UCoGa5 (P4/mmm); LDA; average volume per atom: 16.0 Å³/atom; vs experiment: volume 17.24 Å³/atom (diffraction)
alpha-CF4 (C2/c, #15), at 3 GPa; r2SCAN+D4; average volume per atom: 10.4 Å³/atom; vs experiment: CF4 (C2/c) at ambient pressure: volume 13.32 Å³/atom (diffraction)
SC16 GaAs (Pa-3, #205), +1.6% biaxial strain in the (001) plane; GAM; calculated bandgap energy: 0.00 eV; vs experiment: GaAs (phase not stated): band gap 1.43 eV (low-temperature grown)
Cu2Ge3 (P63/mmc), on the lattice of Au2Ge3; PET-OMAD-S (machine-learned potential); second-order elastic constant C44: 5.28 GPa; Hill-averaged Poisson ratio: 0.330; longitudinal sound velocity v_l (polycrystalline): 2.862 km/s; polycrystalline shear wave velocity: 1.443 km/s; Debye temperature Θ_D from the average sound velocity: 178.7 K
TiAuTl2 (P4/mmm); MACE-MPA-0 (machine-learned potential); compression modulus: 69 GPa
NiCu7 (I4/mmm, #139); r²SCAN; second-order elastic constant C33: 210.4 GPa; second-order elastic constant C44: 98.12 GPa; Hill-averaged Poisson ratio: 0.338; longitudinal sound velocity v_l (polycrystalline): 5.236 km/s; polycrystalline shear wave velocity: 2.589 km/s; Debye temperature Θ_D from the average sound velocity: 385.8 K
rock-salt TaC, -1.2% biaxial strain in the (111) plane; HSE12; near-Fermi-level density of states (DOS, window half-width ≈ 0.2 eV): 0.234 states/eV per atom; Fermi velocity averaged over the Fermi surface: 12.67 10⁵ m/s; strain energy: 7.041 meV atom⁻¹; average in-plane stress (tensile positive): -8.803 GPa
β-Ta2N, +1.5% biaxial strain in the (0001) plane; v2-sregTM; near-Fermi-level density of states (DOS, window half-width ≈ 0.2 eV): 0.349 states/eV per atom
TiCo2CuAlGa (Amm2); PBEsol; near-Fermi-level density of states (DOS, window half-width ≈ 0.4 eV): 0.593 states/eV per atom; E − E(Pmm2 order, 50% unlike pairs): 3.177 meV atom⁻¹
MgSc2Rh (P4/mmm); LDA (remark: doubtful); near-Fermi-level density of states (DOS, window half-width ≈ 0.2 eV): 0.858 states/eV per atom; Fermi velocity averaged over the Fermi surface: 2.714 10⁵ m/s
In4PSb3 (I-42m), on the lattice of In4AsSb3; PET-OMAD-S (machine-learned potential); compression modulus: 40 GPa
Cs2AgCuTe2 (P-6m2, #187); SevenNet-0 (machine-learned potential); enthalpy of formation: -0.65 eV per atom
CsSiH (P21/m, #11); r²SCAN; average volume per atom: 27.0 Å³/atom
LaAlTeSe (Pm, #6); PBEsol (remark: doubtful: the gap is so narrow that the bands may be inverted); hole effective mass (harmonic mean over directions): 0.168 m_0
MnRh3Ga2 (P-3m1, #164), spins up-down-up-down; rev-vdW-DF2 (remark: doubtful); energy difference ΔE with respect to the FM-initialised solution: 20.91 meV per Mn atom
RbLiHfF6 (P312, #149); vdW-DF-C09; average volume per atom: 16.9 Å³/atom
V2CrMo3Mn6 (I4mm, #107), at 3 GPa; r²SCAN; near-Fermi-level density of states (DOS, window half-width ≈ 0.4 eV): 0.971 states/eV per atom
Zr3Ir2RhAl3 (P-62m, #189); PET-MAD-S 1.6 (machine-learned potential); compression modulus: 150 GPa
double perovskite Sr2AlNbO6, +2.25% biaxial strain in the (111) plane, other dimensions held; r²SCAN (remark: doubtful: the result may have an error that comes from the set-up or the analysis); effective mass of electrons: 1.02 m_0
Hf2ZrSe4Te2 (P-3m1, #164), +1.5% biaxial strain in the (0001) plane; SCAN+rVV10; near-Fermi-level density of states (DOS, window half-width ≈ 0.2 eV): 0.099 states/eV per atom; strain energy: 3.474 meV atom⁻¹; average in-plane stress (tensile positive): 1.466 GPa
LaScO3 (P2/c, #13); HSE06 (remark: doubtful: it includes the strain energy of another functional's geometry); enthalpy of formation: -3.50 eV per atom
FeIrPdGa (F-43m); PBEsol; average volume per atom: 13.6 Å³/atom
Sc4RhCu2In (R-3m, #166); r²SCAN; average volume per atom: 18.3 Å³/atom
LaRuZn4 (F-43m, #216); r²SCAN; enthalpy of formation: -0.19 eV per atom
ZrPt2Ni (I4/mmm, #139); PBEsol; D_calc: 14.89 g/cm^3; mean NN distance: 2.756 Å; cell length a: 3.898 Å; lattice parameter c: 7.928 Å; average distance from the Zr site to its 12 nearest neighbors: 2.772 Å
CsAuF6 (R-3, #148); PBEsol (remark: doubtful); effective mass of electrons: 3.66 m_0
AuPd3 (Cmmm, #65), at 4.5 GPa; MS2; near-Fermi-level density of states (DOS, window half-width ≈ 0.2 eV): 1.413 states/eV per atom; Fermi velocity averaged over the Fermi surface: 2.849 10⁵ m/s
Pt5Ga3 (Pbam); rMS-RPBEl; calculated bandgap energy: 0.00 eV
ZrPdCuIn (F-43m, #216), on the lattice of TiPdCuIn; HSE06; calculated bandgap energy: 0.00 eV
C2H8N2 (P21/c, #14); HSE06+D3; average volume per atom: 7.0 Å³/atom; vs experiment: volume 7.48 Å³/atom (296 K, diffraction)
TlInF6 (R-3), on the lattice of BiInF6; LDA; second-order elastic constant C33: 80.19 GPa; second-order elastic constant C44: 31.99 GPa; Hill-averaged Poisson ratio: 0.323; longitudinal sound velocity v_l (polycrystalline): 3.385 km/s; polycrystalline shear wave velocity: 1.732 km/s; Debye temperature Θ_D from the average sound velocity: 238.3 K
MoRu2RhAl2 (P4mm); r²SCAN; enthalpy of formation: -0.59 eV per atom